Calculated properties

Compound; Symmetry; Case; measured; Functional; Remark; Result
Ti₂CaSrO₆; Pmm2, no. 25; -; -; DFT-PBE; -; volume 12 Å³ per atom
bridgmanite (magnesium metasilicate); Pnma, no. 62; under uniaxial strain of +1.5% in the [100] direction, other dimensions fixed; -; mBJ; -; hole mass (harmonic mean over directions) 1.711 m_e
Sc2AlGaO6; Cm; +1.2% biaxial strain in the (010) plane; -; DFT-PBE; -; "energy relative to the unstrained cell 3.247 meV/atom; mean in-plane stress, positive in tension 4.100 GPa"
NbVO4; Cmmm; -; -; DFT-PBE; -; "density 5.158 g/cm³; mean distance to the nearest neighbour 2.000 Å; lattice constant a 6.624 Å; lattice constant b 6.730 Å; lattice constant c 3.002 Å; mean distance from the Nb site to its 6 nearest neighbours 2.011 Å"
InAg; Fd3̄m, no. 227; -; -; DFT (r2SCAN); -; formation energy 0.1 eV per atom
ordered Ge₀.₅Si₀.₅C; P4̄m2, no. 115; -2.25% (001) biaxial strain, out-of-plane dimension fixed; -; DFT-PBE; -; static dielectric constant 10
LiNiY₂Mg; Cmmm, no. 65; -; -; revPBE; -; formation energy -0.2 eV per atom
Mg3CuS4; P-6m2; -; -; SevenNet-l3i5 (machine-learned potential); -; formation energy -1.0 eV per atom
ordered WS₀.₅Se₁.₅; P3m1, no. 156; -; -; rev-vdW-DF2; -; volume 20 Å³ per atom
In2PSb; R-3m; +1% biaxial strain in the (0001) plane; -; PET-OMat-S (machine-learned potential); -; "energy relative to the unstrained cell 0.654 meV/atom; mean in-plane stress, positive in tension 0.299 GPa"
ordered Ge₀.₁Si₀.₉; R3m, no. 160; -; -; DFT-PBEsol; -; "lattice constant a 3.859 Å; lattice constant c 47.23 Å; density 2.662 g/cm³; mean distance to the nearest neighbour 2.356 Å"
Co₆TaTi; P4/mmm, no. 123; -; -; PET-OMat-S (machine-learned potential); -; volume 12 Å³ per atom
ordered W₀.₅Mo₀.₅O₃; -; two-dimensional structure; -; DFT-PBEsol; doubtful; ionization potential 8.7 eV
KLaTi2O6; P4/mmm; +3.6% shear strain between [100] and [001]; -; DFT-PBEsol; -; "energy relative to the unstrained cell 4.754 meV/atom; shear stress 3.591 GPa"
sodium metaniobate; Pm, no. 6; -; -; DFT-PBEsol; -; energy relative to the Pm-3m structure -7.40 meV/atom
Pb₃NiDy₅; P6₃/mcm, no. 193; -; -; DFT-PBE; -; "lattice constant a 9.176 Å; lattice constant c 6.684 Å"
ReSSe; P3m1, no. 156; fixed WSSe cell; -; PBE+D3(BJ); -; net magnetic moment 0.0 μB per atom
Fe2CoNi3B6; Amm2; -; -; DFT-PBE; doubtful: it includes the strain energy of another functional's geometry; formation energy -0.3 eV per atom
ordered PbS₀.₅Se₀.₅; P2/m, no. 10; -; -; PET-MAD-S 1.6 (machine-learned potential); -; volume 28 Å³ per atom
TaNbRu2; I4/mmm; at 5 GPa; -; DFT-PBE; -; calculated band gap 0.0 eV
Sc2AlIn3N6; P1; at 2.5 GPa; -; SevenNet-0 (machine-learned potential); -; volume 14 Å³ per atom
Al₃NiCoIr; P4mm, no. 99; -; -; LDA (VWN); -; net magnetic moment 0.0 μB per atom
HfGeTe₄; Cmc2₁, no. 36; -0.75% (010) biaxial strain; unstrained HfGeTe4 (Cmc21): band gap 0.6 eV (UV-vis-NIR absorption); rev-vdW-DF2; -; calculated band gap 0.2 eV
NiAuY₂O₆; P2₁/c, no. 14; -; -; PBE+U; -; largest spin moment on one atom 1.680 μB